Computed values

Experimentally, AuCl (I41/amd) has a formation enthalpy of -34.7 kJ/mol (298.15 K). At the vdW-DF-cx level, AuCl (I4₁/amd) shows an enthalpy of formation of -0.22 eV atom⁻¹.
According to HSE, KGaSbH (P3m1) has an enthalpy of formation of -0.39 eV atom⁻¹.
At the r²SCAN level, Th₃AlSi₃H₂ (P-62m) shows an enthalpy of formation of -0.60 eV atom⁻¹.
According to r²SCAN, RbKCu₄Si₂ (P-6m2) has a volume of 22.3 A^3/atom.
According to r2SCAN+rVV10, TlPbSnTe₃ (P3m1) has a mass per unit volume of 7.67 g/cc, a formation energy with respect to competing phases of 31 meV atom⁻¹, a cohesive energy of 3.08 eV atom⁻¹ and a DOS at the Fermi level of 0.61 per eV per atom.
According to r2SCAN+rVV10, Y₄CdCl₁₂ (C2/m) has an enthalpy of formation of -2.49 eV atom⁻¹.
At the r²SCAN level, BaCdIn3 (I-4m2) shows a calculated energy gap of 0.00 eV.
According to HSE, α-Bi₂O₂(SeO₃) has a magnetization M of 0.00 μB/atom.
According to r²SCAN, RbSbSiO₅ (Pna2₁) has a magnetization M of 0.00 μB/atom.
At the r²SCAN level, MgPdSn (P-62m) shows a volume of 18.9 A^3/atom.
At the r²SCAN level, ScCoBN (P4/nmm) (remark: the magnetic order is undecided) shows a magnetization M of 0.02 μB/atom.
According to a learned potential, harmonic, on a structure that the potential relaxed and DFT didn't, Pb₅Bi₂O₄F₈ (I4/mmm) has a MLIP-predicted lowest ω_opt(Γ) (< 0 if imaginary) of 25 1/cm, a ML-potential frequency of the top Gamma-point phonon excluding the LO shift of 492 1/cm, a MLIP-predicted frequency of the softest cell-doubling mode (negative for an unstable mode) of 14 1/cm, a most negative phonon frequency (MLIP, 0 if no imaginary modes) of 0 1/cm, an upper limit of the phonon spectrum predicted by an ML potential of 500 1/cm and a MLIP-predicted mean phonon wavenumber of 187 1/cm.
According to r2SCAN+rVV10, Pb₂PdMo₂Se₄ (P-3m1) has a mass per unit volume of 8.52 g/cc, a formation energy with respect to competing phases of 92 meV atom⁻¹, a cohesive energy of 4.22 eV atom⁻¹ and a DOS at the Fermi level of 0.28 per eV per atom.
According to r²SCAN, BaPdF₄ (I4/mcm) (temperature: 300) has a max. principal κ_L (300 K, BTE, r2SCAN) of 3.25 W/(m·K), a minimum principal component of κ_ph(300 K) from the BTE at the r²SCAN level of 2.34 W/(m·K), a κ_L anisotropy (max/min) at 300 K from the r²SCAN phonon BTE of 1.39, an average lattice thermal conductivity κ_L at 300 K without isotope scattering (Boltzmann transport equation, r2SCAN) of 2.65 W/(m·K), a mean relative phonon linewidth at 300 K (r2SCAN) of 5.2 % and a r2SCAN BTE coherent share of κ_lat at 300 K of 10 %.
According to r2SCAN+rVV10, RbBrClF (Cm) has an enthalpy of formation of -1.55 eV atom⁻¹.
At the a calculation of effective masses (r2SCAN on HSE06+D3's structure, without spin-orbit coupling) level, PbFCl-type CaHBr shows a mean hole effective mass m_h* of 0.89 m_0, an electron density-of-states effective mass of 0.76 m_0, an electron effective mass in the lightest direction of 0.52 m_0, an electron effective mass in the heaviest direction of 1.83 m_0, an energy separation to the next conduction band at the CBM of 1.00 eV and a hole DOS mass of 1.22 m_0.
According to r²SCAN, Zr₂CoP (Pmmn) has a magnetization M of 0.00 μB/atom.
According to r²SCAN, ZrTiC₂ (R-3m) has an enthalpy of formation of -0.93 eV atom⁻¹.
According to r²SCAN, YOs₂SiC (Cmcm) has a calculated energy gap of 0.00 eV.
At the r2SCAN, averaged at 300 K level, PbLuCuS₃ (Cmcm) shows a mean hole effective mass m_h* of 1.795 m_0.
At the r²SCAN level, PrHoO₂Te (I4mm) (remark: 4f moments left out) shows a magnetization M of 0.00 μB/atom.
In the lab, Zn2VN3 (alloy, P63mc) shows a band gap of 2.15 eV (film, optical transmittance edge). According to HSE, Zn₂VN₃ (Cmc2₁) has a calculated energy gap of 2.34 eV.
According to r²SCAN, Na₃ScGe₂O₇ (Pnma) has a volume of 13.3 A^3/atom.
According to an independent-particle absorption spectrum (r2SCAN+D4, shifted to HSE06's gap), NbBr4 (C2/m) (remark: by direct transitions alone, 0.54 eV above the indirect gap) has a photon energy at α = 1 × 10⁴ cm⁻¹ of 2.33 eV.
According to GGA-PBEsol, YRhGa₂ (Cmcm) has a line resistivity at 8 nm linewidth and 300 K (square cross-section) of 57.1 μΩ·cm.
According to r2SCAN+rVV10, Si₂B₂O₇ (P1) has a magnetization M of 0.00 μB/atom.
At the r²SCAN level, Hf₂NiRh₄Pt (P4/mmm) shows an enthalpy of formation of -0.82 eV atom⁻¹.
At the r²SCAN level, Zr5Pb3As (P63/mcm) shows a volume of 22.2 A^3/atom.
According to the Bethe-Salpeter equation (on r2SCAN's bands), K₂NaCl₃ (P-3m1) has a total oscillator strength of the first bright excitonic transition of 3.33 per nm³, an exciton singlet–triplet splitting of 168.8 meV, an E_b^BSE (lowest singlet exciton) of 1.105 eV and an energy offset ΔE of the lowest optically bright exciton from the lowest singlet state of 0.000 meV.
At the PBEsol, for the best-conducting or the mean polarisation level, Y2CuO2 (I4/mmm) (wavelength: 555, thickness: 200) shows an energy ħω_pl of the lowest plasma resonance (highest-conductivity or mean polarisation) of 1.79 eV.
According to r²SCAN, CuBSeS (I212121) has a magnetization M of 0.00 μB/atom.
According to r²SCAN, NaPdH (P2₁3) has a volume of 12.8 A^3/atom.